Calculated properties

compound; symmetry; case; theory; remark; result; expt.
tetragonal Al2SrTe4; I422; -; vdW-DF-C09; -; "calculated width of the largest electronic gap close to EF 1.644 eV; calculated occupied-unoccupied gap 1.644 eV"; -
zinc-blende GaP; -; Ga-site vanadium, 1 in 27; MS1; -; "calculated width of the largest electronic gap close to EF 1.489 eV; calculated occupied-unoccupied gap 1.489 eV"; undoped GaP (zincblende, F-43m): band gap 2.27 eV (300 K)
trigonal Ta4Ba5O15; P-3m1; point defect Cs_Ba (site 1 of 3), 1 in 5; BLYP; doubtful: the moment doesn't fit the electron count, so bands are partly filled on this k-mesh; "calculated width of the largest electronic gap close to EF 3.079 eV; calculated occupied-unoccupied gap 0.000 eV"; undoped Ta4Ba5O15 (P-3m1): band gap 3.98 eV (powder, UV-vis diffuse reflectance)
rhombohedral CuLi3Cl4; R3m; point defect O_Cl (site 4 of 4), 1 in 16; PBEsol+U; -; "calculated width of the largest electronic gap close to EF 3.344 eV; calculated occupied-unoccupied gap 0.000 eV"; -
hexagonal SiGe; P63mc; -; PBEsol0; -; "calculated width of the largest electronic gap close to EF 1.508 eV; calculated occupied-unoccupied gap 1.508 eV"; Si0.5Ge0.5 (alloy, amorphous): optical gap 1.43 eV (film, hydrogenated a-Si,Ge:H, about 50 at.% Ge, magnetron sputtered, Tauc plot)
Cd5Hg3Te8; P-4; -; HSEsol; -; "calculated width of the largest electronic gap close to EF 0.923 eV; calculated occupied-unoccupied gap 0.923 eV; Hill shear modulus 16.04 GPa; E_VRH 42.99 GPa; elastic stiffness constant C11 57.65 GPa; elastic stiffness constant C12 38.50 GPa"; -
Zn6SeTe5; Cm; neutral Zn vacancy (site 3 of 6), 36-atom cell; r2SCAN meta-GGA; -; "calculated width of the largest electronic gap close to EF 1.445 eV; calculated occupied-unoccupied gap 0.000 eV"; -
tetragonal Al2S3; I41md; point defect V_Al^0, 40-atom cell; r2SCAN+D3(BJ)-ATM; doubtful; calculated width of the largest electronic gap close to EF 1.651 eV; undoped Al2S3 (wurtzite): band gap 4.1 eV (298 K)
Rb2Co2NiS4; Fmmm; neutral Co vacancy, 36-atom cell; r2SCAN+rVV10; -; "calculated width of the largest electronic gap close to EF 0.256 eV; calculated occupied-unoccupied gap 0.102 eV"; -
K3Nb2BiO9; P-3m1; -; HSE06 hybrid DFT; -; "calculated width of the largest electronic gap close to EF 2.586 eV; calculated occupied-unoccupied gap 2.586 eV"; -
orthorhombic Li2SO4; Cmcm; point defect V_S^0, 42-atom cell; HSE06 hybrid DFT; -; "calculated width of the largest electronic gap close to EF 5.523 eV; calculated occupied-unoccupied gap 5.523 eV"; -
monoclinic Al3In5N8; Pm; point defect O_N (site 1 of 6), 1 in 16; r2SCAN meta-GGA; -; "calculated width of the largest electronic gap close to EF 1.116 eV; calculated occupied-unoccupied gap 0.000 eV"; -
BaSO4; Pnma; Sr substituting for Ba, 1 in 8; r2SCAN+rVV10; -; "calculated width of the largest electronic gap close to EF 6.906 eV; calculated occupied-unoccupied gap 6.906 eV"; -
rhombohedral Al6GaP7; R3; point defect In_Al (site 2 of 2), 1 in 12; PBEsol+SOC; -; "calculated width of the largest electronic gap close to EF 1.459 eV; calculated occupied-unoccupied gap 1.459 eV"; -
cubic Ni2SiO4; Fd-3m; -; HSE06 hybrid DFT; -; "calculated width of the largest electronic gap close to EF 4.620 eV; calculated occupied-unoccupied gap 4.620 eV; maximum local spin moment 1.713 μ_B"; Ni2SiO4 (Pnma): ordered moment 2.03 μB (for Ni, 2 K, neutron powder diffraction)
Fe2P2O7; C2/m; neutral O vacancy (site 3 of 3), 33-atom cell; r2SCAN+rVV10; doubtful: the run may have ended in a false, metastable or unconverged electronic or spin state; "calculated width of the largest electronic gap close to EF 0.777 eV; calculated occupied-unoccupied gap 0.262 eV"; -